Computed values

| crystal | symmetry | case | theory | volume [Å³/atom] | experimental value |
|---|---|---|---|---|---|
| hexagonal-diamond Ge | P6₃/mmc, No. 194 | uniaxial strain ε = -1.5% along [112̄0] | DFT (PBE) | 23.7 | unstrained Ge (Fd-3m): volume 22.63 Å³/atom (diffraction) |